Computed values

At the BLYP level, lithium iron(II) phosphate (Pnma) (remark: of the electrons alone, at long wavelengths) shows an index of refraction (n) of 1.93 and a birefringence Δn of 0.135. When it is measured, the refractive index is 1.696 (triphylite, at 589 nm, least principal value) and the size of the birefringence is 0.008 (triphylite).

At the HSEsol level, samarium monoaluminate (Pnma) (remark: of the electrons alone, at long wavelengths) shows an index of refraction (n) of 1.99 and a birefringence Δn of 0.0338.

At the DFT-PBE level, strontium gallium sulfide (Fddd) (remark: of the electrons alone, at long wavelengths) shows an index of refraction (n) of 2.29 and a birefringence Δn of 0.254.

At the HSEsol level, alpha-germanium (remark: of the electrons alone, at long wavelengths) shows an index of refraction (n) of 3.92 and a birefringence Δn of 0.000. In experiments on it, the refractive index is 4 (diamond, 298 K).

According to B3LYP, rock-salt cobaltous oxide (Fm-3m) (remark: of the electrons alone, at long wavelengths) has an index of refraction (n) of 2.29 and a birefringence Δn of 0.000. In experiments on CoO (Fm-3m), the refractive index is 2.33 (B1, at 589 nm).

At the revPBE level, rock-salt potassium fluoride (remark: of the electrons alone, at long wavelengths) shows an index of refraction (n) of 1.37 and a birefringence Δn of 0.000. Measurements on it find a refractive index of 1.344 (cubic, at 5000 nm).

According to r2SCAN0, beta-CdP2 (P43212) (remark: of the electrons alone, at long wavelengths) has an index of refraction (n) of 2.78 and a birefringence Δn of 0.0910. Experiment gives it a refractive index of 3.422 (single crystal, at 632.8 nm, in the basal plane, 293 K).

According to HSE06+D3, chalcopyrite zinc germanium diphosphide (I-42d) (remark: of the electrons alone, at long wavelengths) has an index of refraction (n) of 3.09 and a birefringence Δn of 0.0287. In the lab, it shows a refractive index of 3.1 (chalcopyrite, mid-infrared) and a size of the birefringence of 0.039 (single crystal, positive uniaxial).

At the r2SCANh level, magnesite (magnesium carbonate) (remark: of the electrons alone, at long wavelengths) shows an index of refraction (n) of 1.62 and a birefringence Δn of 0.170. Measurements on it find a refractive index of 1.634 (calcite type, geometric mean of ordinary (twice) and extraordinary indices) and a size of the birefringence of 0.202 (magnesite, single crystal, at 589 nm).

At the r2SCAN+D3 level, PrCOB (Cm) (remark: of the electrons alone, at long wavelengths) shows an index of refraction (n) of 1.75 and a birefringence Δn of 0.0327.

According to r2SCANh, zinc-blende cadmium(II) telluride (remark: of the electrons alone, at long wavelengths) has an index of refraction (n) of 2.66 and a birefringence Δn of 0.000. Experimentally, it has a refractive index of 2.67 (infrared).

According to DFT (LDA), perovskite potassium trifluoromagnesate (Pm-3m) (remark: of the electrons alone, at long wavelengths) has an index of refraction (n) of 1.47 and a birefringence Δn of 0.000. When it is measured, the refractive index is 1.392 (at 589 nm).